Simulation summary

Compound	Space group	System	Functional	Remark	Result	observed
SrAlGeH	P3m1	-	r²SCAN	-	lattice constant a 4.240 Å; lattice constant c 4.992 Å; density 4.023 g/cm³; mean distance to the nearest neighbour 2.118 Å; mean distance from Sr to its 3 nearest neighbours 2.510 Å	a = 4.244 Å (powder diffraction)
Ta3VO10	No. 38	Mo_Ta (site 3 of 3), 1 in 9	r2SCAN+rVV10	doubtful: it includes the strain energy of another functional's geometry	substitution energy 2.7 eV	-
Tl3AsSe3	No. 160	S_Se, 1 in 12	r²SCAN	-	lattice constant a 10.17 Å; lattice constant c 7.098 Å; mean distance from the doped site to its nearest neighbour 2.239 Å; change in volume per atom -0.577 %	-
TiPdGe	No. 189	-	GGA-PBEsol	-	lattice constant a 6.553 Å; lattice constant c 3.688 Å; density 8.244 g/cm³; mean distance to the nearest neighbour 2.549 Å; shortest distance between two atoms 2.466 Å	a = 6.603, c = 3.7 Å (X-ray diffraction)
MgZn4O5(1 0 0) slab	No. 12	8.7 Å film	r²SCAN	-	surface energy 2.3 J/m²	-
Ba2As2Se5	No. 4	Ba_i^0, 36-atom cell	GGA-PBEsol	-	calculated widest gap near the Fermi level 0.791 eV; calculated gap between filled and empty levels 0.000 eV	undoped Ba2As2Se5 (monoclinic Ba2As2Se5 type, P21): band gap 1.45 eV (powder, diffuse reflectance)
zincblende GaSb(1 1 0) slab	-	13.0 Å film	HSE06@PBE	-	electron affinity 3.8 eV	electron affinity 4.06 eV (single crystal, (110) face, photoelectric threshold minus gap)
Mg2SiGeAs4	No. 82	-	r²SCAN	-	formation energy -0.4 eV per atom	-
Ti5MoIr6	No. 6	v_Ir^0 (site 4 of 6), 24-atom cell	r²SCAN	-	density of states within about 0.4 eV of the Fermi level 0.607 states/eV per atom	-
CsRbTl2BrCl5	No. 44	-	PBEsol+D3(BJ)	-	formation energy -1.5 eV per atom	-
SnGe	No. 166	-	LDA	doubtful	density of states within about 0.2 eV of the Fermi level 0.023 states/eV per atom	-
In3GaP2As2	No. 25	In_P^0 (next to 2 Ga and 2 In), 32-atom cell, from the pure elements	GGA-PBE	doubtful: it includes the strain energy of another functional's geometry	formation energy 2.3 eV	-
Ga2TeSe	No. 156	Ge_Ga (site 4 of 4), 1 in 16	PBE+D3(BJ)	doubtful: the moment doesn't fit the electron count, so bands are partly filled on this k-mesh	calculated gap between filled and empty levels 0.000 eV	-
VN	No. 225	-	LDA	-	density of states within about 0.4 eV of the Fermi level 0.773 states/eV per atom	-
Zr3N2(0001) slab	No. 167	7.8 Å film	GGA-PBE	-	surface energy 2.4 J/m²	-
Ga2S2Se(0 1 0) slab	No. 9	6.6 Å film	rev-vdW-DF2	doubtful: it includes the strain energy of another functional's geometry	surface energy 0.5 J/m²	-
Co4Ti3Al	No. 229	Ge_Al, 1 in 4	GGA-PBEsol	-	substitution energy 0.6 eV	-
TaWS2Se2	No. 156	W_Se^0 (next to 3 W), 24-atom cell, from the pure elements	rVV10	-	formation energy 5.0 eV	-
In5GaAs6(0 1 0) slab	No. 8	19.4 Å film	r²SCAN	-	electron affinity 4.5 eV	-
GaAlAsSb(11-20) slab	No. 156	8.4 Å film	LDA	-	ionization potential 5.3 eV	-
CoPd2Ni3	No. 38	-	WC	-	net magnetic moment 0.8 μB per atom	-
α-Sr2VO4(0 0 1) slab	No. 139	6.4 Å film	GGA-PBE	-	net magnetic moment 0.1 μB per atom	-
L11 PtCu(11-20) slab	No. 166	5.5 Å film	GGA-PBE	-	work function 5.1 eV	-
Nb2O5	No. 11	-	optB88-vdW	-	volume 13 Å³ per atom	Nb2O5 (C2/c): volume 11.91 Å³/atom (diffraction)
Pt2GeCO2	No. 7	-	GGA-PBEsol	-	lattice constant a 5.271 Å; lattice constant b 5.412 Å; lattice constant c 5.303 Å	-
FeI2	No. 164	v_I^0, 24-atom cell, I-rich	rev-vdW-DF2	-	formation energy 1.3 eV	-
Cs2GeCl6(1 1 1) slab	No. 225	5.7 Å film	HSE06@PBE	-	calculated band gap 3.8 eV	-
face-centered cubic Ni	-	-	GGA-PBE	-	volume 11 Å³ per atom	volume 10.94 Å³/atom (diffraction)
Co2NiSi6(1 0 0) slab	No. 139	3.8 Å film	GGA-PBE	-	work function 4.7 eV	-
Sr3Hg2	No. 127	v_Sr^0 (6-fold site), 30-atom cell	GGA-PBE	-	density of states within about 0.4 eV of the Fermi level 0.848 states/eV per atom	-
Ge3Si(1 0 0) slab	No. 12	13.0 Å film, hydrogen-capped	HSE06@PBE	-	calculated smallest direct gap 1.364 eV	-
YGa3Sc6N10	No. 6	-	HSEsol	doubtful: it includes the strain energy of another functional's geometry	energy of mixing from Y2Sc3N5 and Ga2Sc3N5 in the C2/m structure 29.19 meV/atom	-